DFT results

formula; space group; system; measured; functional; volume [Å^3/atom]
lead tetrachloride; I-42m; at 4.5 GPa; PbCl4 (C2/c) at ambient pressure: volume = 30.40 Å³/atom (150 K, diffraction); HSE06+D3; 25
intermetallic Mg3Ir2Ag; P4/mmm; -; -; BEEF-vdW; 16